compound & symmetry & case & theory & remark & result & experimental value \\
\hline
trigonal Se & P3221 & - & revPBE+D3(BJ) & - & elastic modulus C$_{33}$ 109.6 GPa; elastic modulus C$_{44}$ 50.55 GPa; Poisson's ratio (Voigt–Reuss–Hill average) 0.196; polycrystalline longitudinal sound velocity 3.530 km/s; polycrystalline transverse sound velocity 2.170 km/s; θ$_{D}$ from elastic constants 249.9 K & C33 = 76.1 GPa (trigonal, single crystal, 298 K), C44 = 18.3 GPa (single crystal), Poisson's ratio = 0.27 (from measured elastic constants, ultrasonic), longitudinal speed of sound = 3350 m/s (293 K), Debye temperature = 151.7 K (hexagonal, calorimetric); Se (amorphous): transverse speed of sound = 0.96 km/s (290 K) \\
ScInN$_{2}$ & P4/mmm & - & PW91 & - & elastic modulus C$_{33}$ 278.1 GPa; elastic modulus C$_{44}$ 126.3 GPa & - \\
Sr$_{2}$PbMnO$_{6}$ & P$\bar{3}$m1 & - & DFT-PBEsol & not the ground state & elastic modulus C$_{33}$ 211.9 GPa; elastic modulus C$_{44}$ 12.86 GPa; maximum local spin moment 2.370 Bohr magnetons; Poisson's ratio (Voigt–Reuss–Hill average) 0.295; polycrystalline longitudinal sound velocity 4.128 km/s; polycrystalline transverse sound velocity 2.224 km/s & - \\
Y$_{2}$InN$_{3}$ & P$\bar{3}$m1 & cell parameters taken from Sc$_{2}$InN$_{3}$ & DFT-PBEsol & - & elastic modulus C$_{33}$ 478.1 GPa; elastic modulus C$_{44}$ 164.1 GPa; Poisson's ratio (Voigt–Reuss–Hill average) 0.300; polycrystalline longitudinal sound velocity 8.188 km/s; polycrystalline transverse sound velocity 4.379 km/s; θ$_{D}$ from elastic constants 642.3 K & - \\
BiLiOS & P4/nmm & - & vdW-DF-cx & - & elastic modulus C$_{33}$ 85.63 GPa; elastic modulus C$_{44}$ 40.52 GPa; Poisson's ratio (Voigt–Reuss–Hill average) 0.260 & - \\
CdMgTe2 & P3m1 & - & DFT-PBE & - & elastic modulus C$_{33}$ 59.03 GPa; elastic modulus C$_{44}$ 10.52 GPa; Poisson's ratio (Voigt–Reuss–Hill average) 0.340; polycrystalline longitudinal sound velocity 3.336 km/s; polycrystalline transverse sound velocity 1.644 km/s; θ$_{D}$ from elastic constants 167.4 K & - \\
P-gold monobromide & - & - & DFT (LDA) & - & elastic modulus C$_{33}$ 27.36 GPa; elastic modulus C$_{44}$ 8.06 GPa; Poisson's ratio (Voigt–Reuss–Hill average) 0.335 & - \\
AlB2-type titanium diboride & P6/mmm & - & DFT (LDA) & - & elastic modulus C$_{33}$ 495.1 GPa; elastic modulus C$_{44}$ 286.2 GPa; Poisson's ratio (Voigt–Reuss–Hill average) 0.127; polycrystalline longitudinal sound velocity 11.79 km/s; polycrystalline transverse sound velocity 7.706 km/s; θ$_{D}$ from elastic constants 1246 K & C33 = 440 GPa (hexagonal, single crystal, 298 K), C44 = 260 GPa (single crystal, dynamic resonance), Poisson's ratio = 0.111 (single crystal, 300 K, rectangular parallelepiped resonance), longitudinal speed of sound = 10.93 km/s (ceramic of density 4.452 g/cm3), transverse speed of sound = 7431 m/s (ceramic), Debye temperature = 1024 K \\
SnGe$_{9}$ & R3m & - & GFN1-xTB (tight binding) & - & elastic modulus C$_{33}$ 119.7 GPa; elastic modulus C$_{44}$ 27.84 GPa; Poisson's ratio (Voigt–Reuss–Hill average) 0.311; estimated Vickers hardness (empirical correlation) 4.392 GPa; polycrystalline longitudinal sound velocity 4.555 km/s; polycrystalline transverse sound velocity 2.385 km/s & - \\
KMgBi & P4/nmm & - & DFT (r2SCAN) & - & elastic modulus C$_{33}$ 33.94 GPa; elastic modulus C$_{44}$ 10.58 GPa; Poisson's ratio (Voigt–Reuss–Hill average) 0.234; polycrystalline longitudinal sound velocity 3.043 km/s; polycrystalline transverse sound velocity 1.794 km/s; θ$_{D}$ from elastic constants 183.4 K & Debye temperature = 212 K (single crystal, calorimetric, T^3 term of heat capacity) \\
In2GaAl3N6 & P3m1 & - & DFT (LDA) & - & elastic modulus C$_{33}$ 533.6 GPa; elastic modulus C$_{44}$ 137.4 GPa; Poisson's ratio (Voigt–Reuss–Hill average) 0.236; polycrystalline longitudinal sound velocity 8.157 km/s; polycrystalline transverse sound velocity 4.795 km/s; θ$_{D}$ from elastic constants 742.5 K & - \\
PbPtS$_{4}$ & P$\bar{3}$m1 & - & PBE+D3(BJ) & - & elastic modulus C$_{33}$ 34.15 GPa; elastic modulus C$_{44}$ 8.82 GPa; Poisson's ratio (Voigt–Reuss–Hill average) 0.310 & - \\